CsK₂ScP₂O₈ in P3̄m1, under uniaxial strain of -2.4% in the [112̄0] direction | HSEsol | volume 14.3 Å³ per atom [experiment: unstrained CsK2ScP2O8 (P-3m1): volume = 14.72 Å³/atom (293 K, diffraction)]
BaAu₂P₄ in Fddd, +2% biaxial (010) strain at constant perpendicular cell length | PET-MAD-S 1.6 (machine-learned potential) (remark: without LO-TO splitting) | top optical phonon 439 cm⁻¹
In3Al2P4Sb in Imm2 | HSE06 | computed smallest direct gap 1.324 eV
LaYGa₂Ge₂ in P3̄m1 | rev-vdW-DF2 (remark: doubtful: the cell's symmetry or starting geometry may have kept it from a lower structure) | density of states within about 0.2 eV of the Fermi level 0.312 states/eV per atom
silver zinc phosphate (AgZnPO₄) in I4̄, (001) plane strained biaxially by -1.6% | PBEsol+U | volume 14.0 Å³ per atom [experiment: unstrained AgZnPO4 (P21/c): volume = 14.08 Å³/atom (296 K, diffraction)]
Ta2RuAlN2 in P4/nmm | r²SCAN | density of states within about 0.4 eV of the Fermi level 0.417 states/eV per atom
LuNbS₄ in P2/c | PBEsol | mean electron mass 1.16 electron masses
In4Sb3P in Cm | PBEsol (remark: without LO-TO splitting) | top optical phonon 281 cm⁻¹
AuCd-type MoIr | PBEsol (remark: without LO-TO splitting) | top optical phonon 226 cm⁻¹
Si₂GeSn in P3m1, (101̄0) plane strained biaxially by -3% | AM05 | density of states within about 0.2 eV of the Fermi level 0.148 states/eV per atom | Drude plasma energy (mean over directions) 1.817 eV | resistivity times mean free path, ρλ (mean over directions) 67.60 10⁻¹⁶ Ω m²
BaNbCuAs₂ in I4̄m2 | AM05 | volume 22.0 Å³ per atom
tetragonal silver cadmium iodide in I4̄2m, (100) plane strained biaxially by -2.4% | HSE06 (remark: without LO-TO splitting) | top optical phonon 144 cm⁻¹
W₄GeSi₇ in P4mm | MACE-MPA-0 (machine-learned potential) | elastic constant C44 175.9 GPa | Poisson's ratio (Hill average) 0.233 | longitudinal speed of sound in a polycrystal 7.362 km/s | transverse speed of sound in a polycrystal 4.346 km/s | elastic Debye temperature 599.0 K
CsRbLi₂Te₂ in P4mm | AM05 | lowest optical phonon at the zone centre (negative if imaginary) 51.62 cm⁻¹ | mean electronic relative permittivity 4.581 | long-wavelength refractive index (mean over directions) 2.140 | birefringence (extraordinary less ordinary index) -0.109
TaNbWMo in P4mm | PBEsol | elastic constant C13 170.5 GPa | elastic constant C33 401.3 GPa | elastic constant C44 69.11 GPa | Drude plasma energy (mean over directions) 7.931 eV | Drude plasma energy (in the basal plane) 7.977 eV | Drude plasma energy (along c) 7.837 eV
Bi₂Sb₂SSeTe₄ in Cm, under uniaxial strain of +1% in the [001] direction | r2SCAN+D3(BJ) | energy relative to the unstrained cell 0.541 meV/atom | uniaxial stress, positive in tension 0.561 GPa
Sc₂PdAl₆ in P3̄m1, at the lattice parameters of Y₂PdAl₆ | optB88-vdW | density of states within about 0.2 eV of the Fermi level 0.522 states/eV per atom
HfZrS₂Te₂ in P3m1 | optPBE-vdW | volume 28.1 Å³ per atom
TiTa4 in R-3m, -3.6% biaxial strain in the (0001) plane | LDA | volume 16.5 Å³ per atom
SrGaB₂O₆ in R3̄ | r²SCAN | lattice constant a 4.856 Å | lattice constant c 16.64 Å | density 4.032 g/cm³ | mean distance to the nearest neighbour 1.545 Å | shortest distance from Ga to its first shell of neighbours 1.973 Å | longest distance from Ga to its first shell of neighbours 1.973 Å
CaMo₂O₄ in Cmcm | optB86b-vdW+U | density of states within about 0.4 eV of the Fermi level 0.301 states/eV per atom
AgNi₃Al₄ in Cmmm | PBEsol | volume 12.7 Å³ per atom
Cd₂GeS₄ in I4̄, at the lattice parameters of Cd₂GeSe₄ | RS-DDH | computed smallest direct gap 2.818 eV
LiAlSiO₄ in I4̄ | PBEsol | mean electron mass 0.49 electron masses